When ZrMo₂Se₈ (P3̄m1) is calculated with rVV10, the lowest optical phonon at the zone centre (negative if imaginary) is -30.53 cm⁻¹.
We ran hybrid DFT (HSE06) on kyanite (Al₂SiO₅) (P1̄) (under uniaxial strain of +1.5% in the [010] direction) and found that its volume is 9 Å³ per atom. As measured, unstrained Al2SiO5 (P-1) has a volume of 9.13 Å³/atom (diffraction).
When YSc₂O₃ (P3̄m1) is calculated with DFT (r2SCAN), the formation energy is -3.1 eV per atom.
We ran DD-r2SCANH on CO₁₄ (R3̄m) and found that its onset of strong absorption (10 per μm) is 10.41 eV, its reflectance at 589 nm is 3.738 %, its refractive index at 589 nm is 1.479, its extinction coefficient at 589 nm is 0.000, its refractive index at 193 nm is 1.552 and its extinction coefficient at 193 nm is 0.000.
When MgRuAgIn (P4̄2m) is calculated with MACE-MPA-0 (machine-learned potential), the volume is 17 Å³ per atom.
We ran PET-OMat-S+D3(BJ) (machine-learned potential) on Cr₂S₃Se (P3m1) (+1% equibiaxial strain in (0001), other strain components zero) and found that its energy relative to the unstrained cell is 2.471 meV/atom and its mean in-plane stress, positive in tension is 2.434 GPa.
We ran mBEEF on SnGe₅S₆ (P2/m) (remark: doubtful: it includes the strain energy of another functional's geometry) and found that its formation energy is -0.1 eV per atom.
When C₂H₉N₄O₄P (Cc) is calculated with r2SCAN+rVV10 (remark: doubtful), the electron effective mass is 3.30 electron masses.